DFT results

RbPbI₂Br (Pmmm), at p = 4 GPa
functional: SCAN
electron effective mass: 0.28 m_e

Cs₂Al₂SO₃ (R3̄m), +0.75% equibiaxial strain in (0001)
functional: LDA
electron effective mass: 0.33 m_e

Fe₄CoPt₃ (I4/mmm)
functional: EAM (force field)
volume: 12.4 Å³/atom

TiCrO₄ (Pmn2₁), [010]–[001] shear strain: +2.25%
functional: PBEsol
magnetic moment: 0.33 μB/atom

PtNi₃GeSi₃ (Pm), +2% [100] uniaxial strain
functional: MACE-MPA-0 (machine-learned potential)
volume: 13.4 Å³/atom

AuO₂ (gold dioxide) (Cmcm)
functional: PBEsol
calculated band gap: 0.00 eV

TaNbO₅ (P2₁/m), +1.2% equibiaxial strain in (001)
functional: PBEsol
lattice constant a: 3.889 Å
lattice constant b: 7.804 Å
lattice constant c: 6.745 Å
density: 5.994 g/cm³
mean distance to the nearest neighbour: 1.937 Å
shortest distance from Ta to its first shell of neighbours: 1.926 Å

MgO (Fm-3m), -2.4% biaxial strain in the (111) plane
functional: PBE
volume: 9.2 Å³/atom
experiment: unstrained MgO (Fm-3m): volume = 9.34 Å³/atom (296 K, diffraction)